Simulation summary

Formula & Space group & Theory & Result & measured \\
\hline
Bi4SnTe7 & #164 & vdW-DF-cx & volume 33.5 Å³ per atom & - \\
NiIn3 & #136 & DFT (r2SCAN) & formation energy -0.10 eV per atom & - \\
Rb2ThSi3O9 & #176 & DFT (r2SCAN) & net magnetic moment 0.00 μB per atom & - \\
K2NiP2 & Pnma & hybrid DFT (HSE06) & calculated least direct gap 2.25 eV & - \\
Cs2AgFeF6 & Fm-3m & DFT (r2SCAN) & net magnetic moment 0.00 μB per atom & - \\
NaSr & #63 & DFT (PBE) & calculated band gap 0.00 eV & - \\
M-YTaO4 & #15 & hybrid DFT (HSE06) & formation energy -3.39 eV per atom & formation enthalpy = -2067 kJ/mol, or -3.571 eV/atom (powder, 298 K, oxide melt solution calorimetry) \\
Lu2UO6 & #136 & DFT (PBE) & formation energy -3.37 eV per atom & - \\